Computed values

PNO (Cc, #9) | rev-vdW-DF2 | lowest zone-center optical phonon frequency (negative if imaginary) 213.3 cm^-1
Ga2Al3N5 (Imm2, #44), under 20 GPa pressure | PBEsol (remark: without LO-TO splitting) | top zone-centre optical mode 846 cm^-1
WNb (Fd-3m, #227) | PBEsol | density of states within about 0.2 eV of the Fermi energy 0.656 states/eV per atom | average Fermi velocity 7.205 10⁵ m/s | polarization-averaged intraband plasma energy 8.156 eV | product of resistivity and electron mean free path, averaged over directions 6.678 10⁻¹⁶ Ω m²
HfPdSi (P-6m2, #187) | PET-OMAD-S (machine-learned potential) | K0 159 GPa
BaSrAl4S4Se4 (C222, #21) | r²SCAN | lowest zone-center optical phonon frequency (negative if imaginary) 39.87 cm^-1 | direction-averaged optical dielectric constant 4.441 | mean long-wavelength refractive index 2.107
Sr5CaO6 (C2/m, #12) | mBJ | calculated direct gap Eg,dir 5.020 eV
V7Cr (I4/mmm, #139), +3% (001) biaxial strain | HSE06 | lowest zone-center optical phonon frequency (negative if imaginary) 132.2 cm^-1
Zr2PdPt3Al2 (P3m1, #156) | r²SCAN | basal-plane resistivity due to electron-phonon scattering at 300 K 25.05 μΩ cm | 300 K lattice-scattering resistivity along c 59.45 μΩ cm | electron-phonon interaction constant lambda 0.459 | electronic mean free path ℓ at 300 K 5.216 nm
Sc2InC (R-3m, #166) | LDA | calculated band gap 0.00 eV
BeHgCdTe3 (Imm2, #44) | PBEsol | direction-averaged hole mass mh (harmonic mean) 0.139 m_e | modulus of rigidity (Hill average) 18.42 GPa | Young's modulus E in the Hill approximation 48.85 GPa | Hill-averaged Poisson ratio 0.327 | vL (polycrystal) 3.306 km/s
CaSe (calcium selenide) (R3m, #160) | r²SCAN | calculated band gap 2.63 eV; vs observed: CaSe (Fm-3m): band gap 3.85 eV
In2GaAlAs3P (Cm, #8), +1% (001) biaxial strain | HSE06 | mean atomic volume 25.2 Å^3/atom
CoAl (cobalt aluminide) (P4/mmm, #123) | PBEsol+DMFT | long-time d-shell moment in the paramagnet (maximum over sites) 0.135 Bohr magnetons | largest unscreened (instantaneous) d-shell local moment 1.317 Bohr magnetons | quasiparticle mass renormalisation 1.386
TiMoN (P31m, #157) | r²SCAN | basal-plane resistivity due to electron-phonon scattering at 300 K 65.36 μΩ cm | 300 K lattice-scattering resistivity along c 34.60 μΩ cm | electron-phonon interaction constant lambda 0.446 | electronic mean free path ℓ at 300 K 3.572 nm
NaCd2AlS4 (I-42m, #121) | r²SCAN | lowest zone-center optical phonon frequency (negative if imaginary) 62.81 cm^-1 | direction-averaged optical dielectric constant 4.557 | mean long-wavelength refractive index 2.135 | birefringence (ne − no) -0.031
Hg4Cu (I4/mmm) | PET-OMat-S (machine-learned potential) | ΔEf 0.15 eV per atom